Pt2AuAl (P4/mmm)
functional: DFT-r2SCAN
remark: doubtful
mean Fermi velocity: 10.58 10⁵ m/s

C18H16O2 (P21/c, #14)
functional: DFT (LDA)
calculated band gap: 2.8 eV

chalcopyrite CdGeAs2 (I-42d), +1.5% biaxial strain in the (110) plane
functional: DFT-r2SCAN
volume: 26 Å³/atom

pyrite-type platinum pernitride, +1.6% (001) biaxial strain, out-of-plane dimension fixed
functional: r²SCAN+D3(BJ)+SOC
mean electron mass: 0.39 m_e

MoNbNiRu (F-43m, #216)
functional: DFT-PBEsol
lattice constant a: 6.095 Å
density: 10.22 g/cm³
mean distance to the nearest neighbour: 2.639 Å

GaH5K2 (P4/mmm, #123)
functional: DFT (LDA)
shear modulus (Hill average): 18.10 GPa
Young's modulus (Hill average): 43.84 GPa
elastic constant C11: 49.63 GPa
elastic constant C12: 1.39 GPa
elastic constant C13: 15.17 GPa

zircon-type yttrium orthovanadate
functional: SCAN+rVV10
hole mass (harmonic mean over directions): 4.310 m_e

Al2Ti2W (C2/m, #12), +1.2% (001) biaxial strain
functional: DFT-HSE06
density of states within about 0.2 eV of the Fermi level: 0.370 states/eV per atom
energy relative to the unstrained cell: 4.388 meV/atom
mean in-plane stress, positive in tension: 3.644 GPa

SrGaSiH (P3m1), +2.4% biaxial strain in the (10-10) plane
functional: PBEsol+D3
remark: doubtful: the gap is so narrow that the bands may be crossed or inverted
calculated smallest direct gap: 0.956 eV

SSeW (R3m, #160)
functional: HISS
calculated smallest direct gap: 2.127 eV
measured: SSeW (alloy, P63/mmc): optical gap = 1.77 eV (1 layer, micro-photoluminescence peak)

La2Pt4Si3Ta (P-4m2, #115)
functional: DFT-PBEsol
remark: without LO-TO splitting
top optical phonon: 359 cm-1

GeMn3Sn2 (P6/mmm, #191), moments aligned ferromagnetically
functional: TPSS
calculated band gap: 0.0 eV

LaMgNi2Sn2 (P-3m1, #164)
functional: LAK
density of states within about 0.2 eV of the Fermi level: 0.590 states/eV per atom

C10H12P2O4 (P-1, #2)
functional: r²SCAN+D3(BJ)
longest distance from P to its first shell of neighbours: 1.414 Å

N4Sc2TaZr (P2/m, #10)
functional: SevenNet-0 (machine-learned potential)
energy of formation: -1.7 eV/atom

NbPbPt (P-62m, #189)
functional: PET-OMAD-S (machine-learned potential)
energy of formation: 0.1 eV/atom

Pt3Zr (I4/mmm, #139)
functional: OFR2
density of states within about 0.2 eV of the Fermi level: 0.422 states/eV per atom
mean Fermi velocity: 4.346 10⁵ m/s

Au3Cu3Ga2 (Pmmm, #47)
functional: DFT-PBEsol
energy of formation: -0.1 eV/atom

CsF6KRh (P3m1, #156), shear strain of +3% between the [0001] and [1-100] directions
functional: DFT-HSE06
largest spin moment on one atom: 0.805 μB

Au2GeHgS4 (Pmn21, #31)
functional: DFT-HSE06
calculated smallest direct gap: 1.907 eV

ordered Mg0.5Zn0.5Pd (Pm-3m, #221)
functional: DFT-PBEsol
energy of formation: -0.6 eV/atom

CdGe2Mn3 (P6/mmm, #191)
functional: DFT-PBEsol
density of states within about 0.2 eV of the Fermi level: 0.678 states/eV per atom
spin polarisation near the Fermi level: -38.31 %
largest spin moment on one atom: 2.341 μB
magnetocrystalline anisotropy (positive for an easy axis): -0.021 meV/atom
magnetocrystalline anisotropy per volume (positive for an easy axis): -0.215 MJ/m³
orbital moment of the most magnetic element: 0.014 μB

CN2O2Sm2 (P-3m1, #164)
functional: LDA+U
net moment: 1.4 μB/atom

AsC2SnTa4 (P-6m2, #187)
functional: DFT-r2SCAN
volume: 15 Å³/atom